Bi2O2Se (bismuth oxyselenide) (space group I4/mmm, no. 139), (101) facet, 3.7 Å film
functional: HSE06@PBE
calculated energy band gap: 2.37 eV

SrCaZr2O6 (space group I-42m, no. 121)
functional: GGA-PBE
calculated energy band gap: 3.76 eV

ordered Sn0.25Si0.75 (space group P3m1, no. 156)
functional: HSEsol
calculated energy band gap: 0.44 eV

Bi2In2As3Br3 (space group Cm, no. 8), nanosheet, 3 layers
functional: r2SCAN+D4
calculated energy band gap: 0.00 eV

NiCuAlIn (space group I4/mmm, no. 139)
functional: GGA-PBEsol
calculated energy band gap: 0.00 eV

rhombohedral BiI3 (space group R-3), sheet, 3 layers
functional: LDA
calculated energy band gap: 2.27 eV
measured: BiI3 (6-layer polytype, R-3): band gap 2.8 eV (film, 1 layer, scanning tunnelling spectroscopy)

wurtzite cadmium oxide
functional: HSEsol
calculated energy band gap: 1.01 eV
measured: CdO (Fm-3m): optical gap 2.3 eV

BaAg2O2 (space group I41/amd)
functional: PBE+D3(BJ)
calculated energy band gap: 1.91 eV

TlGaSeTe (space group R3m), sheet, 1 layer
functional: GGA-PBEsol
calculated energy band gap: 0.00 eV

(110) zinc-blende indium antimonide surface, 11.7 Å film
functional: PBE+D3
calculated energy band gap: 0.50 eV
measured: bulk InSb (sphalerite, F-43m): band gap 0.17 eV (300 K, direct)

Al2B3As3P2 (space group Cm, no. 8)
functional: revPBE+D3(BJ)
calculated energy band gap: 0.19 eV

GaAl2P3 (space group I-4m2)
functional: HSE
calculated energy band gap: 2.28 eV

Sb2Se2Te (space group R-3m, no. 166)
functional: PBE+D3
calculated energy band gap: 0.24 eV

zinc-blende aluminum phosphide (space group F-43m, no. 216)
functional: PBE0
calculated energy band gap: 3.07 eV
measured: band gap 2.43 eV

(010) ordered GeS0.5Te0.5 surface (space group Cm, no. 8), 4.0 Å film
functional: PBE0@PBE
calculated energy band gap: 2.12 eV

ordered Ga0.5Al0.5N (space group P3m1, no. 156)
functional: PBEsol0
calculated energy band gap: 4.86 eV

SnO (tin monoxide) (space group Pmn2_1, no. 31), nanosheet, 3 layers
functional: PBE+D3(BJ)
calculated energy band gap: 1.67 eV
measured: SnO (P4/nmm): optical gap 4.2 eV (nanostructure, 1 layer, electron energy-loss onset)

In3Se2S (space group Cm, no. 8), nanosheet, 1 layer
functional: HSE06@PBE
calculated energy band gap: 2.46 eV

TlAl (space group R-3m, no. 166)
functional: GGA-PBE
calculated energy band gap: 0.00 eV

(11-20) GePb3C3Sn surface (space group P3m1, no. 156), 9.9 Å film
functional: GGA-PBEsol
remark: doubtful: the gap is so narrow that the bands may be crossed or inverted
calculated energy band gap: 0.09 eV

Sr4MgZnN4 (space group Cmmm, no. 65)
functional: HSE06@PBE
calculated energy band gap: 1.05 eV

(001) orthorhombic tantalum(V) nitride surface, 10.3 Å film
functional: LDA
calculated energy band gap: 1.14 eV

Mg2Cr2P2BrCl (space group Cmm2, no. 35)
functional: RPBE
calculated energy band gap: 0.00 eV

BiSbSeTe2 (space group C2/m, no. 12), nanosheet, 2 layers
functional: PBE+D3(BJ)
calculated energy band gap: 0.41 eV

(11-20) ordered HgS0.5Te0.5 surface (space group R3m, no. 160), 6.6 Å film
functional: LDA
calculated energy band gap: 0.69 eV

HfSiC2 (space group P63mc), (11-20) surface, 8.4 Å film
functional: HSE06@PBE
calculated energy band gap: 1.26 eV

WSiGe (space group Cmmm), (010) surface, 4.0 Å film
functional: RPBE
calculated energy band gap: 0.00 eV

FeSb2 (space group Pnnm), (001) surface, 7.8 Å film
functional: r²SCAN
remark: doubtful
calculated energy band gap: 0.00 eV
measured: bulk FeSb2 (Pnnm): band gap 0.05 eV

Cd2SnO4 (space group Pbam), (010) surface, 5.0 Å film
functional: PBE+D3(BJ)
calculated energy band gap: 0.92 eV

C (carbon) (space group R-3m, no. 166), nanosheet, 2 layers
functional: rev-vdW-DF2
calculated energy band gap: 0.00 eV
measured: C (graphene, P6/mmm): band gap 0.26 eV (film, epitaxial monolayer on SiC, substrate-induced gap)

RhNiAs (space group P4/nmm)
functional: GGA-PBEsol
calculated energy band gap: 0.00 eV

SnZnS2 (space group R3m, no. 160)
functional: PBE0@PBE
calculated energy band gap: 2.18 eV